We ran DFT (r2SCAN) on α-Ti (space group P63/mmc) and found that its average volume per atom is 17.3 Å³/atom. Measurements on Ti (P63/mmc) find a volume of 17.64 Å³/atom (diffraction). When BaPdBi2O6 (space group R3, no. 146) is calculated with SevenNet-l3i5 (machine-learned potential), the average volume per atom is 17.1 Å³/atom. When YLuZr (space group P3m1, no. 156) is calculated with DFT (LDA), the average volume per atom is 25.1 Å³/atom. We ran DFT-PBEsol on ScZn2NiB (space group P4/mmm, no. 123) and found that its average volume per atom is 13.2 Å³/atom. We ran hybrid DFT (HSE06) on Fr2KSbH2F4 (space group I4/mmm, no. 139) and found that its average volume per atom is 22.4 Å³/atom. We ran PET-OMat-S (machine-learned potential) on Co4Pt (space group Immm, no. 71) and found that its average volume per atom is 12.0 Å³/atom. When Zn2HfTiN4 (space group P2/m) is calculated with PET-OMat-S (machine-learned potential), the average volume per atom is 10.7 Å³/atom. We ran DFT-PBEsol on BaNi2P2 (space group I4/mmm, no. 139) and found that its average volume per atom is 17.7 Å³/atom.